orthorhombic PtIrHf2Si2 (Pmc21), neutral Si vacancy (site 2 of 2), 24-atom simulation cell by r2SCAN meta-GGA → average outward breathing displacement of the defect's nearest neighbours -0.084 Å, maximum host-atom displacement 0.221 Å
rhombohedral bismuth(III) telluride (R-3m), nanosheet, 3-layer slab by PBE+D3(BJ) → conduction band minimum below the vacuum level 4.44 eV [experiment: Bi2Te3 (R-3m): electron affinity = 5.2 eV]
orthorhombic Rh2SiGe (Pmc21) by DFT (PBEsol) → density of states within about 0.2 eV of the Fermi energy 0.349 states/eV per atom
tetragonal Al5Cu3Ni2 (P4/mmm) by SevenNet-0 (machine-learned potential) (remark: doubtful: it relaxed to a cell whose proportions differ from the given one's by over 8%) → VRH shear modulus G 25.37 GPa, isotropic Young's modulus in the Voigt–Reuss–Hill (VRH) scheme 70.98 GPa, c11 165.5 GPa, c12 122.4 GPa, c13 103.1 GPa, c33 114.1 GPa
Zn2SiO4 (I-42d), (110) surface, 5.0 Å film by DFT (PBEsol) → γ_surf 0.82 J m-2
NbMoN2 (P63/mmc) by MACE-MPA-0 (machine-learned potential) (remark: without LO-TO splitting) → highest Γ-point phonon frequency 587 cm⁻¹
In2PSb, (11-20) film, about 9 Å thick ({110} on the underlying cubic axes), with Bi for the outermost Sb by HSE06 hybrid DFT → calculated minimum direct band gap 1.471 eV
orthorhombic ZnTiTaSi (Fmmm) by DFT (PBEsol) → E_f -0.32 eV/atom
V2MnCo (P4/mmm), (110) surface, 8.1 Å film by rev-vdW-DF2 → vacuum work function 4.84 eV
β-yttrium pyrosilicate, (110) surface plane, 10.8 Å thick by HSE06@PBE → conduction band minimum below the vacuum level 1.78 eV
orthorhombic Pt3Sc2Si2 (Pbam), (010) surface plane, 13.0 Å thick by r2SCAN meta-GGA → nearest-neighbor distance averaged over all atoms 2.533 Å, extent of the slab's atomic coordinates along the surface normal 11.45 Å, minimum interatomic distance 2.373 Å
tetragonal GaLi4Ni5 (P4/m), (110) surface plane, 4.4 Å thick by DFT (PBE) (remark: doubtful) → density of states within about 0.2 eV of the Fermi energy 0.943 states/eV per atom
Ga3SeS2, nanosheet by HSE06@PBE → conduction band minimum below the vacuum level 3.41 eV
orthorhombic AlGa2SbAs2 (Imm2) by SevenNet-0 (machine-learned potential) → E_f -0.30 eV/atom
rhombohedral PtNiCo6Si8 (R3) by r2SCAN meta-GGA (remark: doubtful: it includes the strain energy of another functional's geometry) → E_f -0.44 eV/atom
SnSiO4 (I41/amd) by DFT (PBE) → V/N 11.2 Å³ per atom
tetragonal SnPbSe2 (P4/nmm) by DFT (PBEsol) (remark: doubtful: it includes the strain energy of another functional's geometry) → E_f -0.48 eV/atom
orthorhombic WTiO5 (Pmn21), (100) surface plane, 7.6 Å thick by DFT (PBE) → calculated electronic band gap 2.23 eV
rhombohedral NiCdSe2 (R3m) by PET-OMat-S (machine-learned potential) → V/N 23.8 Å³ per atom
trigonal Al3CuNi (P3m1) by r2SCAN meta-GGA → density of states within about 0.4 eV of the Fermi energy 0.187 states/eV per atom
MgSnZn6O8 (Cm) by MACE-MPA-0 (machine-learned potential) (remark: doubtful: the cell and its end members may not have kept one structure) → formation energy referenced to the Cm phases of MgZn3O4 and SnZn3O4 27.14 meV per atom
orthorhombic ScMgB4 (Pmmm), neutral Sc-on-Mg antisite defect, 24-atom simulation cell by DFT (PBEsol) → average outward breathing displacement of the defect's nearest neighbours -0.018 Å, maximum host-atom displacement 0.031 Å
monoclinic GeSiN2O (Cm), neutral Ge vacancy, 30-atom cell, chemical potentials of the pure elements by DFT (PBE) (remark: doubtful: it includes the strain energy of another functional's geometry) → formation enthalpy 9.53 eV
cubic indium(III) nitride (F-43m), (110) surface plane, 7.1 Å thick by DFT (PBEsol) → γ_surf 1.45 J m-2
L10 PtCo, (110) surface plane, 7.5 Å thick by DFT (PBEsol) → density of states within about 0.2 eV of the Fermi energy 1.490 states/eV per atom, spin polarisation in the vicinity of the Fermi level -62.05 %, largest atomic spin magnetic moment 1.981 Bohr magnetons
NaMo3Se3 (P63/m), (0001) surface, 8.9 Å film by DFT (PBEsol) → ionization potential (IP) 4.53 eV
monoclinic Mo3SSe5 (Cm), nanosheet, 3-layer slab by optB88-vdW (remark: doubtful) → ionization potential (IP) 4.83 eV
Cd2MgZnS2Se2 (Fmm2) by r2SCAN meta-GGA (remark: doubtful: it includes the strain energy of another functional's geometry) → E_f -1.00 eV/atom
triclinic AlGaAs2 (P1), substitutional Pb impurity at the Al site (site 1 of 3), 1 out of 6 by DFT (PBE) (remark: doubtful) → substitution energy E_sub 1.96 eV
trigonal GeSi2C2Sn (P3m1), neutral Si vacancy (next to 4 Ge), 36-atom simulation cell by r²SCAN+SOC → density of states within about 0.4 eV of the Fermi energy 0.103 states/eV per atom
stannite-type HgCu2GeS4 by r2SCAN meta-GGA → unit-cell edge length a 5.511 Å, c lattice constant 10.48 Å [experiment: a = 5.48, c = 10.532 Å (powder X-ray diffraction)]
orthorhombic AuK3Si3Ge (Pmn21) by WC (remark: doubtful: it includes the strain energy of another functional's geometry) → formation energy referenced to the Pmmn phases of K3AuGe4 and K3AuSi4 4.032 meV per atom